B1WC run on ZnMnS2 (P-4m2, no. 115), at the lattice parameters of MnZnSe2 finished: calculated band gap = 2.83 eV
DFT-HSE06 run on V2Nb2TiN5 (P3m1, no. 156) finished: calculated band gap = 0.00 eV
DFT-PBEsol run on Sc2Ba2O5 (P4/mmm, no. 123) finished: calculated band gap = 1.58 eV
DFT-PBEsol run on Al4GaPdSc (P4/mmm, no. 123) finished: calculated band gap = 0.00 eV
DFT-HSE06 run on Ge9C5 (R3m) finished: calculated band gap = 0.00 eV
mBEEF run on ZrSrO3 (Pnma, no. 62) finished: calculated band gap = 4.33 eV
optB88-vdW run on CuBiSeO (P4/nmm, no. 129), +0.75% (001) biaxial strain finished: calculated band gap = 0.28 eV; vs observed: unstrained CuBiSeO (ZrSiCuAs type, P4/nmm): band gap = 0.8 eV (indirect)
DFT-HSE06 run on IrAgLi2Cl6 (P-3m1, no. 164) finished: calculated band gap = 3.47 eV
r²SCAN+D3(BJ) run on LiBeAs (P4/nmm), -3% biaxial strain in the (100) plane finished: calculated band gap = 1.08 eV
DFT-HSE06 run on Cu2InAlS2Se2 (P1) finished: calculated band gap = 1.77 eV
DFT-HSE06 run on Ga3AlAsP3 (Pmm2) finished: calculated band gap = 2.08 eV
RS-DDH run on AlCsH2 (Cmcm, no. 63) finished: calculated band gap = 1.75 eV
DFT-HSE06 run on WSe2O (P4/mmm, no. 123) finished: calculated band gap = 0.00 eV
HISS run on BeCdGe2Bi4 (I-4, no. 82) finished: calculated band gap = 0.00 eV
DFT-PBEsol run on Ti2Ta2CN (P-3m1, no. 164) finished: calculated band gap = 0.00 eV
LMBJ run on zinc blende MgTe, -3% (111) biaxial strain finished: calculated band gap = 3.38 eV; vs observed: unstrained MgTe (F-43m): band gap = 3.6 eV
DFT-PBEsol run on Mg2PN3 (Cmc21, no. 36), uniaxial strain ∥ [001]: +1% finished: calculated band gap = 3.59 eV; vs observed: unstrained Mg2PN3 (Cmc21): band gap = 5.0 eV (powder, diffuse reflectance)
GW (G0W0@HSE06) run on CdBa2B2O6 (C2/m, no. 12), uniaxial strain ∥ [010]: +1% finished: calculated band gap = 5.90 eV
r²SCAN+D3(BJ) run on AuAlSeS (Pma2) finished: calculated band gap = 1.76 eV
DD-r²SCANH run on Al2Se5 (C2/m, no. 12), uniaxial ε_[010] = -3%, ε⊥ = 0 (remark: doubtful: the step to a band edge, which was taken from another method's bands, may not hold here) finished: calculated band gap = 2.39 eV
HSE12s run on Au3CuY2Mg2 (I4mm, no. 107) finished: calculated band gap = 0.00 eV
DD-r²SCANH run on AsSBr (P-1, no. 2) finished: calculated band gap = 1.96 eV; vs observed: AsSBr (phase not stated): band gap = 2.5 eV (thermal gap from conductivity, conductivity versus temperature)
DFT-HSE06 run on Ga3Al2PAs4 (R3m) finished: calculated band gap = 1.94 eV
DFT (LDA) run on Al6Ti3ZrHf2 (C2/m, no. 12) finished: calculated band gap = 0.00 eV
optPBE-vdW run on RuIr2Zn6Pd3 (Cmmm) finished: calculated band gap = 0.00 eV
optB88-vdW+SOC run on Co2MnGe (Fm-3m, no. 225), P = 5 GPa finished: calculated band gap = 0.00 eV; vs observed: Co2MnGe (L21 Heusler, Fm-3m) at ambient pressure: band gap = 0 eV (metallic, no gap)
HSE12s run on rutile GeO2 (P42/mnm, no. 136), [001], [110] shear strain component = +4.5% finished: calculated band gap = 4.64 eV; vs observed: unstrained GeO2 (rutile, P42/mnm): band gap = 4.6 eV
DFT-HSE06 run on chalcopyrite CdSiAs2, +2% (100) biaxial strain finished: calculated band gap = 1.29 eV; vs observed: unstrained CdSiAs2 (I-42d): band gap = 1.6 eV
DFT-HSE06 run on Ba2SeTe (R-3m) finished: calculated band gap = 2.42 eV
DFT (LDA) run on Ge4S2Se5Te (P3m1, no. 156) finished: calculated band gap = 0.00 eV
DFT-r2SCAN run on K5H4F (Immm) finished: calculated band gap = 4.06 eV
DD-r²SCANH run on HgHfF6 (Fm-3m) finished: calculated band gap = 9.02 eV